Calculated properties

At the r²SCAN level, CdSe3Te2Zn4 [No. 160] shows a calculated band-gap energy of 0.5 eV.

According to HSE06, LaPtSb [No. 216] has a calculated band-gap energy of 0.8 eV.

According to PBEsol, GeRu2Zn [No. 123] has a minimum optical phonon frequency ω_min at the Γ point (imaginary modes negative) of 104.3 cm⁻¹, a 300 K lattice-scattering resistivity in the basal plane of 16.43 μΩ-cm, a ρc (phonon-limited, 300 K) of 19.58 μΩ-cm, an electron-phonon interaction constant lambda of 0.741 and an electronic mean free path ℓ at 300 K of 4.105 nm.

According to PBEsol, CNTaV3 [No. 44] (on the lattice of TaMo3CN) (remark: doubtful) has an electron-phonon interaction constant lambda of 0.912 and an electronic mean free path ℓ at 300 K of 1.063 nm.

Experimentally, Fe3Ge (Pm-3m) has an ordered moment of 2.2 μB (for Fe, magnetization and Mossbauer spectroscopy). According to HSE06, Fe3Ge [Fm-3m] has a density of states within about 0.2 eV of the Fermi energy of 0.749 states/eV per atom, a spin polarisation in the vicinity of the Fermi level of -71.98 % and a maximum spin magnetic moment on a single atom of 3.060 μB.

At the LDA+U level, Cs3CuF6 [No. 2] (at 6 GPa) shows a net magnetic moment μ of 0.2 μ_B/atom.

At the PET-OMAD-S (machine-learned potential) level, CaSc3 [No. 187] (remark: without LO-TO splitting) shows an ω_max(Γ) of 202 cm⁻¹.

Measurements on unstrained BiO4V (monoclinic scheelite (clinobisvanite), C2/c) find a highest zone-centre phonon of 826 cm⁻¹ (powder, Raman spectroscopy). According to SevenNet-0 (machine-learned potential), BiO4V [No. 88] (on the lattice of YVO4) (remark: without LO-TO splitting) has an ω_max(Γ) of 773 cm⁻¹.